First-principles data

Compound	Space group	Method	Result	experiment
BaAg3S3	P63/m	r²SCAN+rVV10	Ag–S nearest-neighbor distance 2.43 angstrom; Ba–S nearest-neighbor distance 3.19 angstrom	-
NbMnNi2	P4/mmm	DFT-r2SCAN	CIE L* 82; CIELAB a* (+ red, − green) -1; b* 1; CIELAB chroma 1	-
Ba7B4Se13	C2/c	r²SCAN+rVV10	volume 28.7 Å³/atom	volume 28.81 Å³/atom (diffraction)
Eu₂PI	R3̄m, No. 166	r²SCAN+rVV10	centroid of the occupied I 5p PDOS (E_F = 0) -5.15 eV	-
Pu2ClF4	R-3m	DFT-r2SCAN	total magnetic moment per atom 1.57 μ_B/atom	-
Y2Ir3ZnGa4	P-4m2	DFT-r2SCAN	electronic DOS at the Fermi energy 0.48 per eV per atom	-
GaSn2Bi	R3m	r²SCAN+rVV10	ħω_p (intraband, unscreened) 7.29 eV; smallest principal value of unscreened ħω_p 6.25 eV; lowest-energy plasmon 13.57 eV; −Re(ε)/Im(ε) at a wavelength of 633 nm 0.93; solar absorptance of an opaque sample 22 %; visible transmittance T_vis at a film thickness of 10 nm 15 %	-
Pd₄Zr₃Ge₄	Immm, No. 71	DFT-r2SCAN	number of electrons in occupied 4d states per Zr atom 3.0; centroid of the occupied Zr 4d PDOS (E_F = 0) -2.50 eV; number of electrons in occupied 4d states per Pd atom 9.2; centroid of the occupied Pd 4d PDOS (E_F = 0) -4.02 eV; number of electrons in occupied 4s states per Ge atom 1.3; centroid of the occupied Ge 4s PDOS (E_F = 0) -9.58 eV	-
La₂Se₂S	Ibam, No. 72	r²SCAN+rVV10	effective electron mass in the b direction 0.34 mₑ; electron effective mass along c 0.42 mₑ; a-axis electron effective mass 1.0 mₑ	-
Co₂Mg₂Sc₇	Imm2, No. 44	DFT-r2SCAN	μ_0M 0.010 T; P(E_F) 25 %	-
KCeC₂O₆	C2/c, No. 15	r²SCAN+U shifted to the HSE06 gap	refractive index at 589 nm at 26° to the c axis 1.54; refractive index at 589 nm in a direction 48° from the a axis 1.66; b-axis refractive index at 589 nm 1.66	-
C₁₇H₁₄Cu₂I₂NP	P1̄, No. 2	r²SCAN+rVV10	electron band mass 5.70 mₑ	-
NH₄FeCl₃	P1, No. 1	r²SCAN+U+rVV10	number of electrons in occupied 2p states per N atom 4.2; barycentre of the filled part of the N 2p band referenced to the valence band edge E_v -8.83 eV; number of electrons in occupied 1s states per H atom 0.4; barycentre of the filled part of the H 1s band referenced to the valence band edge E_v -8.83 eV; number of electrons in occupied 3d states per Fe atom 6.2; barycentre of the filled part of the Fe 3d band referenced to the valence band edge E_v -3.81 eV	-
Tl₂TeI₄Cl₂	C2/m, No. 12	r²SCAN+rVV10	average Tl Bader charge 0.70 e; average Te Bader charge 1.22 e; average I Bader charge -0.36 e; average Cl Bader charge -0.60 e	-
AlIn₂LaS₆	C2/c, No. 15	r²SCAN+rVV10 shifted to the HSE06 gap	threshold energy for direct absorption of 1 per micrometer 3.08 eV; computed absorption edge offset above E_g 0.06 eV; threshold energy for direct absorption of 10 per micrometer 3.48 eV; α at 589 nm (direct transitions only) 0.00 per μm; limiting efficiency of a 0.5-micrometre-thick solar cell based on the direct absorption spectrum 3.8 %	-
Ga₂CuMg₃	Ibam, No. 72	DFT-r2SCAN	volume-normalized absorption cross section of a small nanosphere in water (400–700 nm) 8.9 μm²/μm³; volume-normalized absorption cross section of a small nanosphere in water (700–1350 nm) 3.9 μm²/μm³	-